PBEsol gives ordered AlP₀.₈As₀.₂ (space group No. 44) (-3% uniaxial strain along [100]) a mean atomic volume of 21 Å³/atom.

PBE predicts that Mn₁₂Sc₂P₇ (space group No. 174) has a mean atomic volume of 12 Å³/atom.

PBEsol predicts that Mn4NiZn5 (space group Cmmm) (+3% biaxial strain in the (001) plane) has a mean atomic volume of 13 Å³/atom.

r2SCAN+rVV10 gives GaBAsP (space group No. 160) a mean atomic volume of 17 Å³/atom.

PBEsol predicts that ordered Sc₀.₅In₀.₂₅Al₀.₂₅N (space group No. 12) has a mean atomic volume of 11 Å³/atom.

BLYP predicts that NiSc₃Si₃ (space group No. 12) (-3% biaxial strain in the (001) plane) has a mean atomic volume of 17 Å³/atom.

PBEsol predicts that Si2GeO6 (space group C222) (+3% biaxial strain in the (100) plane) has a mean atomic volume of 15 Å³/atom.

SevenNet-0 (machine-learned potential) predicts that SiS₂ (space group No. 136) has a mean atomic volume of 18 Å³/atom. Experiment gives SiS2 (I-42d) a volume of 21.34 Å³/atom (diffraction).

PBE gives spinel In₂ZnO₄ (+1% biaxial strain in the (001) plane) a mean atomic volume of 13 Å³/atom.

PBE gives ScAlO3 (space group R3c) (+2% biaxial strain in the (0001) plane) a mean atomic volume of 10 Å³/atom. When unstrained ScAlO3 (Pnma) is measured, the volume is 9.30 Å³/atom (diffraction).

r2SCAN gives WTa (space group No. 67) (+1% biaxial strain in the (100) plane) a mean atomic volume of 17 Å³/atom.

GFN1-xTB (tight binding) predicts that MoZr₂SnS₈ (space group No. 156) (remark: doubtful: it relaxed to a cell whose proportions differ from the given one's by over 8%) has a mean atomic volume of 19 Å³/atom.

PBEsol predicts that ZnPbSSe (space group No. 123) has a mean atomic volume of 23 Å³/atom.

PBE gives Mg3ZnSSe3 (space group R3m) a mean atomic volume of 25 Å³/atom.

MACE-MPA-0 (machine-learned potential) predicts that SrTi2SnS6 (space group P4/mmm) (at 4 GPa) has a mean atomic volume of 20 Å³/atom.

MACE-MPA-0 (machine-learned potential) predicts that ScGa₃O₆ (space group No. 8) has a mean atomic volume of 12 Å³/atom.

PBEsol gives MgSiPAs (space group No. 160) (-3% biaxial strain in the (0001) plane) a mean atomic volume of 21 Å³/atom.

PBEsol predicts that Sn5Ge3 (space group P-43m) (+2.4% biaxial strain in the (001) plane) has a mean atomic volume of 31 Å³/atom.

PBE+D3(BJ) gives W2Re2S4TeSe3 (space group Pm) (at 1 GPa) a mean atomic volume of 19 Å³/atom.

PBEsol gives GeSi₂ (space group No. 164) a mean atomic volume of 21 Å³/atom.

PET-OMat-S (machine-learned potential) gives SnAg₂Au (space group No. 156) a mean atomic volume of 20 Å³/atom.

r2SCAN gives AlTa₂CN₂ (space group No. 6) a mean atomic volume of 11 Å³/atom.

BLYP predicts that Mg3CdO4 (space group Pm-3m) has a mean atomic volume of 11 Å³/atom.

PBEsol predicts that HfGeO₄ (space group No. 65) has a mean atomic volume of 11 Å³/atom. In experiments on HfGeO4 (I41/a), the volume is 10.34 Å³/atom (diffraction).